| Formula | Space group | Case | Method | Average volume per atom [A^3/atom] | experimental value |
|---|---|---|---|---|---|
| rhombohedral VGe2Sb | R3m | - | DFT (PBEsol) | 19 | - |
| Bi2Te3 | R-3m | -1.5% biaxial strain in the (0001) plane | PBE+D3(BJ) | 33 | unstrained Bi2Te3 (R-3m): volume 33.87 Å³/atom (diffraction) |
| orthorhombic InAgAsCl | I2_12_12_1 | biaxially strained by -1.5% in the (001) plane | DFT-LDA | 26 | - |
| orthorhombic Pb2SSe | Pmmn | - | DFT (PBEsol) | 27 | - |